When CoNi4Si10 [R-3m] (-1.5% uniaxial strain along [0001]) is calculated with DFT-PBEsol, the mean atomic volume is 12.8 A^3/atom.
When GaN [P63/mmc] is calculated with DFT (LDA), the mean atomic volume is 15.0 A^3/atom. When GaN (P63mc) is measured, the volume is 11.52 Å³/atom (diffraction).
We ran DFT-PBE on TlCaLaMoO6 [F-43m] and found that its mean atomic volume is 14.5 A^3/atom.
When Ta2O5 [Cmmm] is calculated with PET-OMAD-S (machine-learned potential), the mean atomic volume is 13.8 A^3/atom. In the lab, Ta2O5 (Pmmm) shows a volume of 12.73 Å³/atom (diffraction).
When IrPtS2Te2 [Cm] is calculated with PBE+D3(BJ), the mean atomic volume is 20.0 A^3/atom.
We ran MACE-MPA-0 (machine-learned potential) on Nb3Cr2N5 [C2/m] (+1.2% biaxial strain in the (100) plane) and found that its mean atomic volume is 10.4 A^3/atom.
We ran DFT (LDA) on PbCdS2 [R3m] and found that its mean atomic volume is 28.2 A^3/atom.
When CuScO2 [P4/mmm] is calculated with MACE-MPA-0 (machine-learned potential), the mean atomic volume is 10.6 A^3/atom. In the lab, CuScO2 (P63/mmc) shows a volume of 12.78 Å³/atom (200 K, diffraction).